Calculated properties

At the DFT (r2SCAN) level, magnesium palladium hydride (MgPd$_8$H$_6$) [P-1] shows a G-modulus of 25 GPa and a Young's modulus of 70 GPa.
According to DFT (r2SCAN), rhodium hafnium oxide (RhHf$_7$O$_{16}$) [P1] has a G-modulus of 87 GPa and a Young's modulus of 215 GPa.
At the DFT (r2SCAN) level, SmCo₄B₄ [P4₂/n, tetragonal] shows a G-modulus of 119 GPa and a Young's modulus of 301 GPa.
According to DFT (r2SCAN), Fe$_2$AlB$_2$ MAB phase has a G-modulus of 157 GPa and a Young's modulus of 383 GPa. Experimentally, it has a shear modulus of 107.7 GPa (298 K, mechanical resonance) and a Young's modulus of 264.5 GPa (298 K, mechanical resonance).
According to DFT (r2SCAN), Ga$_6$Ni$_4$Nd [No. 187] has a G-modulus of 53 GPa and a Young's modulus of 140 GPa.
At the DFT (r2SCAN) level, platinum germanide (Pt$_3$Ge$_2$) [Cmcm] shows a G-modulus of 54 GPa and a Young's modulus of 149 GPa.
According to r²SCAN+rVV10, CdSnGeAsP [P1] has a G-modulus of 31 GPa and a Young's modulus of 81 GPa.
According to DFT (r2SCAN), Sc5N4 [C2/m] has a G-modulus of 130 GPa and a Young's modulus of 310 GPa.